formula, space group, case, method, remark, computed band gap [eV], experiment
hexagonal La2PdAgGe2, P-6m2, "(11-20) facet, 11.0 Å film", HISS, -, 0.00, -
NiAl2, Fm-3m, -, mBEEF, -, 0.00, -
Ti2Co3IrPt2, C2/m, -, r2SCAN+SOC, doubtful, 0.00, -
cubic strontium hexafluorogermanate, Fm-3m, "(110) facet, 5.9 Å film", HISS, -, 8.65, -
IrRh2Co4, C2/m, "(100) surface, 12.7 Å film", PBEsol, -, 0.00, -
rhombohedral Rh2AgSn4, R-3m, "(10-11) facet, 3.6 Å film", PBEsol+DMFT, -, 0.00, -
rhombohedral KInSbH, R3m, "(11-20) facet, 11.3 Å film", HISS, -, 1.91, -
tetragonal KRh2As2, I4/mmm, "(101) facet, 11.4 Å film", PBEsol, -, 0.00, -
trigonal HgSbP, P3m1, "(11-20) facet, 7.7 Å film", HSE06, -, 0.68, -
orthorhombic Ca2Pd3, Cmce, "(110) facet, 9.4 Å film", HSE06, -, 0.00, -
tetragonal Sc5SiTe4, I4/m, "(100) facet, 9.1 Å film", r2SCAN+D3(BJ)-ATM, -, 0.00, -
tetragonal Zr5MnSb2, I4/mcm, -, HSE06, -, 0.00, -
monoclinic antimony trisulfide, P21/m, -, HSE06+D3(BJ), -, 1.47, Sb2S3 (Pnma): band gap = 1.7 eV (0 K)
tetragonal Co2CuNiP2, P-4m2, -, HSE06, -, 0.00, -
tetragonal Y2Sc4Sn3O2, I4/mmm, "(101) facet, 4.3 Å film", HISS, -, 0.00, -
FeCo5, Cmmm, "(010) surface, 10.5 Å film", PBEsol, -, 0.00, -
rhombohedral BaPt3, R-3m, "(10-10) facet, 7.9 Å film", vdW-DF3-opt1, -, 0.00, -
trigonal Hf2ZrS3Se3, P31m, "2D form, 2 layers", r2SCAN+D3(BJ), -, 1.05, -
Ta2WB2, -, "(100)-oriented film, about 12 Å thick (on the ordered crystal's own axes), with Ti for the outermost Ta", HSE12s, -, 0.00, -
Ca2Ni3CuSi2, P3m1, "(11-20) surface, 9.9 Å film", HSE12s, -, 0.00, -
monoclinic ordered Sn0.25Ge0.75, C2, -, PBEsol, -, 0.00, -
tetragonal KAg2VO4, I-42m, -, HISS, -, 3.52, -
trigonal SrMgAg2In2, P-3m1, "(10-10) facet, 12.3 Å film", PBEsol, -, 0.00, -
Au3In, Pmmn, "(001) surface, 20.5 Å film", HSE06, -, 0.00, -
tetragonal Fe2AlB2, P4/mbm, -, HISS, -, 0.00, "Fe2AlB2 (Cmmm): band gap = 0 eV (metallic, no gap)"
monoclinic FeBi2F8, C2/m, "(010) facet, 7.3 Å film", HISS, -, 4.07, -
trigonal Sc2Ir3Ga, P-3m1, "(10-10) facet, 7.6 Å film", r2SCAN, -, 0.00, -
orthorhombic TiNb5Mo6, Immm, -, HSE06, -, 0.00, -
rhombohedral Cs3K2AgSb2, R-3m, -, HSE06, -, 1.60, -
orthorhombic CdHg2SeTe2, Cmc21, -, r2SCAN+D4, doubtful: the gap is so narrow that the bands may be crossed or inverted, 0.04, -
tetragonal ScCoC2, P4/nmm, "(100) facet, 15.0 Å film", HSE06, -, 0.00, -
rhombohedral Sc4CoPd2Zn, R-3m, "(10-10) facet, 5.3 Å film", r2SCAN+rVV10, -, 0.00, -